First-principles data

tetragonal MgPt2SrTa [I-4m2] / MACE-MPA-0 (machine-learned potential) / bulk modulus 77 GPa
trigonal Pt2SSe5Ta [P3m1] / rVV10 / average volume per atom 22 Å³/atom
tetragonal Al3Rh4Ti [P4/mmm] / DFT-LDA / average volume per atom 13 Å³/atom
WInAl2 [I4/mmm] / hybrid DFT (HSE06) (remark: without LO-TO splitting) / highest optical phonon frequency at Γ 315 cm⁻¹
orthorhombic Pd4Si [Cmmm] / DFT (PBEsol) / calculated bandgap energy 0.0 eV
TaNb2Si2C5 [P3m1] / hybrid DFT (HSE06) / average volume per atom 13 Å³/atom
hexagonal Co2Mo3Ni [P-6m2], in the unit cell of Mo3Ru2Ni / SevenNet-0 (machine-learned potential) / min. optical phonon freq. at Γ (imag. as negative) 40.27 cm⁻¹
tetragonal ordered AgI0.5Cl0.5 [P4/mmm] / HLE16 / calculated bandgap energy 2.4 eV
orthorhombic Fr2K6SeTe3 [Fmm2] / DFT (r2SCAN) / CBM effective mass 0.31 m_0
tetragonal ordered BaGa0.5Al3.5 [P-4m2] / HSE03 (remark: doubtful) / average DOS within approximately ±0.2 eV of the Fermi level 0.184 states/eV per atom
chalcopyrite CuInSe2 / hybrid DFT (HSE06) / average volume per atom 25 Å³/atom; vs observed: volume 24.30 Å³/atom (293 K, diffraction)
ZnBiP [I212121] / vdW-DF3-opt2 (remark: doubtful: it includes the strain energy of another functional's geometry) / formation enthalpy 0.0 eV atom⁻¹
rhombohedral Ca3Ga2Pb6Sr [R3m] / vdW-DF / average volume per atom 33 Å³/atom
YInO3 [Cm] / DFT (PBEsol) (remark: doubtful) / directional harmonic mean hole mass ⟨1/mh*⟩⁻¹ 3.811 m_0
YMnFeAl2C [Pmmm] / DFT (PBEsol) / average DOS within approximately ±0.4 eV of the Fermi level 0.648 states/eV per atom / spin polarisation of the electronic states near the Fermi level -22.31 % / Γ-point frequency of the computational cell's topmost phonon branch 597.9 cm⁻¹ / maximum spin magnetic moment on a single atom 0.401 Bohr magnetons
orthorhombic CNTi2W2 [Imm2] / MACE-MPA-0 (machine-learned potential) (remark: doubtful: it relaxed to a cell whose proportions differ from the given one's by over 8%) / min. optical phonon freq. at Γ (imag. as negative) 79.68 cm⁻¹
orthorhombic Al5Bi2PSb2 [Imm2] / DFT-LDA / average volume per atom 27 Å³/atom
MnGa4 [Im-3m], -1% biaxial strain in the (001) plane / DFT-LDA / average DOS within approximately ±0.4 eV of the Fermi level 0.528 states/eV per atom / maximum spin magnetic moment on a single atom 0.729 Bohr magnetons; vs observed: MnGa4 (Im-3m): ordered moment 0.8 μB (for Mn, at 1.5 K, by neutron powder diffraction, on a polycrystal)
Ir2PdGa3 [P4/mmm] / PET-OMat-S (machine-learned potential) / bulk modulus 177 GPa
MgCN2 [I-4m2] / DFT (r2SCAN) / volumetric mass density 1.919 g cm⁻³ / mean nearest-neighbor separation 1.432 Å / lattice parameter along the a axis 3.435 Å / c lattice constant 9.436 Å / average nearest-neighbor distance at the 4-coordinate Mg site 2.059 Å
tetragonal H4KPt2Rb3 [P-4m2], -2.4% [100] uniaxial strain / hybrid DFT (HSE06) / calculated direct band gap 2.856 eV
HfTaRh6 [P4/mmm] / HISS+SOC / average volume per atom 14 Å³/atom
orthorhombic Ga3In2P3SeTe2 [Pmm2] / HISS (remark: doubtful) / CBM effective mass 0.19 m_0
hexagonal BTeZr2 [P6_3/mmc] / TM / formation enthalpy -0.9 eV atom⁻¹